Compound	Symmetry	System	measured	Functional	Remark	Result
NaCl2	C2/m, monoclinic	-	-	DFT (PBEsol)	-	lowest zone-centre optic mode frequency (negative when imaginary) 49.96 cm⁻¹
Ir	R-3m, rhombohedral	-	-	rMGGAC	-	density of states N(E) averaged over approximately EF ± 0.2 eV 1.027 states/eV per atom; mean Fermi velocity ⟨vF⟩ 5.432 10⁵ m/s
ScZrW4	F-43m, cubic	under biaxial strain of -0.75% in the (111) plane	-	HSE06 hybrid DFT	-	density of states N(E) averaged over approximately EF ± 0.2 eV 0.564 states/eV per atom; energy relative to the unstrained structure 2.330 meV per atom; ⟨σ∥⟩ (tension positive) -2.827 GPa
ScAl2Si	I-4m2, tetragonal	-	-	DFT (PBEsol)	without LO-TO splitting	highest Γ-point phonon frequency 362 cm⁻¹
MgPb3Sn2Te6	P3m1, trigonal	-	-	HSE06 hybrid DFT	doubtful	conduction-band effective mass 0.17 m₀
delafossite AgAlO2	R-3m, rhombohedral	-	AgAlO2 (P63/mmc): volume 11.09 Å³/atom (diffraction)	HSE06 hybrid DFT	-	mean atomic volume 11.0 Å3/atom
Rb2BiOF5	I4mm, tetragonal	-	-	r2SCAN meta-GGA	-	conduction-band effective mass 1.08 m₀
PdAu2In	P4/mmm, tetragonal	-	-	r2SCAN-L	-	mean atomic volume 17.9 Å3/atom
Pb2CdSnTe4	R3m, rhombohedral	-1% axial strain in the [0001] direction	-	DFT (PBEsol)	-	energy relative to the unstrained structure 0.370 meV per atom; applied uniaxial stress (σ > 0 for tension) -0.377 GPa
YIn2GaN4	P3m1, trigonal	-	-	r2SCAN meta-GGA	-	reciprocal of the direction-averaged inverse hole effective mass 0.575 m₀
VMoIr6	Fm-3m, cubic	-	-	PET-OMAD-S (machine-learned potential)	-	mean atomic volume 13.9 Å3/atom
Cd3Pd	I4/mmm, tetragonal	-	-	CHGNet 0.3.0 (machine-learned potential)	-	mean atomic volume 19.3 Å3/atom
CuAuCdSiTe4	I-4, tetragonal	-	-	r2SCAN meta-GGA	-	calculated density 6.444 g/cm^3; mean nearest-neighbor separation 2.618 Å; lattice parameter along the a axis 6.244 Å; cell parameter along the c axis 12.05 Å; average bond length from Cu to its 4 closest atoms 2.565 Å; average bond length from Au to its 4 closest atoms 2.730 Å
Ti2InN	R3m, rhombohedral	-	-	DFT (PBEsol)	-	density of states N(E) averaged over approximately EF ± 0.2 eV 0.582 states/eV per atom; mean Fermi velocity ⟨vF⟩ 2.588 10⁵ m/s; orientationally averaged unscreened plasma frequency 3.239 eV; ab-plane unscreened plasma frequency 3.588 eV; intraband plasma frequency ωp (E ∥ c) 2.391 eV; orientation-averaged ρλ product 16.76 10⁻¹⁶ Ω m²
Cd5PbSe4Te2	P3m1, trigonal	-	-	PET-OMat-S (machine-learned potential)	-	formation energy from the elements -0.51 eV atom⁻¹
ordered Ba0.5Ca0.5Te	P4/mmm, tetragonal	-	-	DFT-LDA	-	formation energy from the elements -1.76 eV atom⁻¹
TeSe2	C2/m	+1% uniaxial strain along [001]	-	optPBE-vdW	without LO-TO splitting	highest Γ-point phonon frequency 189 cm⁻¹
TeS3	R-3c	-	-	HSE06 hybrid DFT	-	computed Eg 0.00 eV
TaVIn	Imma, orthorhombic	-	-	r2SCAN meta-GGA	without LO-TO splitting	highest Γ-point phonon frequency 381 cm⁻¹
MgHf3N4	Pm-3m, cubic	+2.4% [001]/[110] shear strain	-	r2SCAN meta-GGA	-	density of states N(E) averaged over approximately EF ± 0.2 eV 0.143 states/eV per atom; energy relative to the unstrained structure 3.550 meV per atom; shear stress component 4.241 GPa
GaInP2	C2/m	-	GaInP2 (alloy, F-43m): band gap 1.9 eV (295 K)	HSE06 hybrid DFT	-	computed Eg 1.15 eV
CaZr2Ru2	I4/mmm, tetragonal	-	-	PET-OMat-S (machine-learned potential)	without LO-TO splitting	highest Γ-point phonon frequency 237 cm⁻¹
CaMgAl	Imma, orthorhombic	-	-	optB88-vdW	-	density of states N(E) averaged over approximately EF ± 0.2 eV 0.593 states/eV per atom
Ba2Se3	Cmc21, orthorhombic	-	-	DFT (PBEsol)	doubtful	static εr 28.9